formula  space group  system  functional  remark  result  lab value
PdNiGe₂  -  (100)-oriented slab, ~9 Å thick, indexed on the ordered crystal's axes  DFT (PBEsol)  -  a-axis length 5.536 Å; b-axis lattice constant 5.980 Å; average nearest-neighbor distance ⟨dNN⟩ 2.375 Å; z_max − z_min of the atomic positions 6.961 Å  -
TaNbS₂Te₂  P6̄m2, no. 187  Br on the Te site, with 25% bromine  PBE+D3(BJ)  doubtful  density of states within about 0.4 eV of the Fermi energy 0.648 states/eV per atom  -
YTaO4  P21  (100) surface, 5.2 Å film  RPBE  -  calculated energy gap 3.01 eV  YTaO4 (P2/c): optical gap 5.1 eV (at an unstated temperature, from absorption and luminescence, on a powder)
KAg3Se2  C2/m  -  PBE+D3  doubtful: it includes the strain energy of another functional's geometry  formation energy per atom -0.40 eV per atom  -
alpha-Zr  P63/mmc  (11-20) surface, 9.6 Å film  r2SCAN+rVV10  -  density of states within about 0.4 eV of the Fermi energy 1.171 states/eV per atom  -
ZrGeTe4  Cmc21  (110) surface, 7.7 Å film  r2SCAN meta-GGA  -  ionization potential (IP) 4.90 eV  -
Fe₂Co₃Al  P4/mmm, no. 123  (1 1 0) face, 4.0-Å-thick slab  EAM (force field)  -  surface energy 1.68 J m-2  -
hcp La  P63/mmc  (0001) surface, 9.1 Å film  PBE+D3(BJ)  -  workfunction 3.12 eV  La (α, hexagonal, P63/mmc): work function 3.5 eV